Simulation summary

According to r2SCAN, a (112̄0)-oriented surface of tantalum arsenide (TaAs) (P6₃/mmc) (10.0 Å thin film) has a calculated band-gap energy of 0.0 eV.
According to HSE12s, a (110)-oriented surface of lithium copper silicide (LiCu₂Si) (Fm3̄m) (6.0 Å thin film) has a calculated band-gap energy of 0.0 eV.
Measurements on Bi4MoWO12 (alloy, Pca21) find a band gap of 2.59 eV (diffuse reflectance). According to HSEsol, bismuth molybdenum tungsten oxide (Bi₄MoWO₁₂) (C2) has a calculated band-gap energy of 3.0 eV.
At the rev-vdW-DF2 level, NbSn2PtSe8 (P2/m) shows a calculated band-gap energy of 0.0 eV.
According to HSE06, SrAcO₂I (I4mm) has a calculated band-gap energy of 4.4 eV.
According to HISS, a (110)-oriented surface of lanthanum oxide (La₂O) (P4/mmm) (10.2 Å thin film) has a calculated band-gap energy of 0.0 eV.
At the DD-r2SCANH level, cesium cerium bromide (Cs₂CeBr₆) (P3̄m1) shows a calculated band-gap energy of 3.6 eV.
According to HSE06, a (100)-oriented surface of Cu₃In intermetallic (I4/mmm) (9.5 Å thin film) has a calculated band-gap energy of 0.0 eV.
According to rev-vdW-DF2, a nanosheet of niobium telluride (NbTe₃) (Cmcm) (1 ML) has a calculated band-gap energy of 0.0 eV.
According to PBEsol, a (100)-oriented surface of nickel zirconium germanide (Ni₂ZrGe₂) (P4/nmm) (5.7 Å thin film) has a calculated band-gap energy of 0.0 eV.
At the HSE06 level, Zr₂TiAl intermetallic (Fm3̄m) shows a calculated band-gap energy of 0.0 eV.
According to r2SCAN, a (101̄0)-oriented surface of cesium scandium cobalt bromide (Cs₂ScCoBr₆) (P3̄m1) (19.7 Å thin film) has a calculated band-gap energy of 1.1 eV.
According to HSE06, Co5Cu7 (Cmmm) has a calculated band-gap energy of 0.0 eV.
According to r2SCAN, a (100)-oriented surface of Au₂Zn₃ intermetallic (Fdd2) (6.9 Å thin film) has a calculated band-gap energy of 0.0 eV.
At the HSE06 level, InGa2P3 (C2/m) shows a calculated band-gap energy of 1.2 eV.
According to HSE06, wurtzite-derived Mg₂SbN₃ has a calculated band-gap energy of 2.8 eV.